Calculated properties

compound, space group, system, functional, remark, result, experimental value
BaAg2S2, P-3m1, -1.5% biaxial strain in the (10-10) plane, GGA-PBEsol, -, calculated Eg^dir 0.808 eV, -
ordered Ga0.2Al0.8As, I-4, -, AM05, doubtful: it includes the strain energy of another functional's geometry, formation energy -0.41 eV atom⁻¹, -
InScAlN3, P3m1, on the lattice of InGaAlN3, GGA-PBEsol, -, electron band mass 0.29 m_e, -
LuCuSn, P6_3mc, -, GGA-PBEsol, -, electronic density of states near the Fermi level (within about 0.2 eV) 0.153 states/eV per atom, -
8H-silicon carbide, -, +1% biaxial strain in the (0001) plane, GGA-PBEsol, -, calculated band-gap energy 1.61 eV, "unstrained SiC (8-layer polytype, P63mc): band gap 2.8 eV (optical)"
GeZn3O4, P3m1, -, GGA-PBE, -, density ρ 5.154 g/cm3; mean NN distance 2.017 Å; unit cell dimension a 3.309 Å; unit-cell parameter c 11.31 Å; mean bond length between the Ge site and its 4 nearest neighbours 2.238 Å, -
BiAl3O6, Cm, -, LDA, doubtful, reciprocal of the direction-averaged inverse hole effective mass 3.224 m_e, -
ordered In0.5Ga0.5S0.125Se0.875, Pm, -2.4% uniaxial strain along [010], r²SCAN+D3(BJ), -, reciprocal of the direction-averaged inverse hole effective mass 0.297 m_e; ΔE vs. the undeformed cell 3.825 meV atom⁻¹; uniaxial stress (tension positive) -1.915 GPa, -